Computed values

Formula, Space group, System, Functional, V/N [Å³/atom], experiment
C6H4BCl3N2Se, C2/m, at 4.5 GPa, PET-OMAD-S+D3(BJ) (machine-learned potential), 11.1, "C6H4BCl3N2Se (C2/m) at ambient pressure: volume 14.43 Å³/atom (296 K, diffraction)"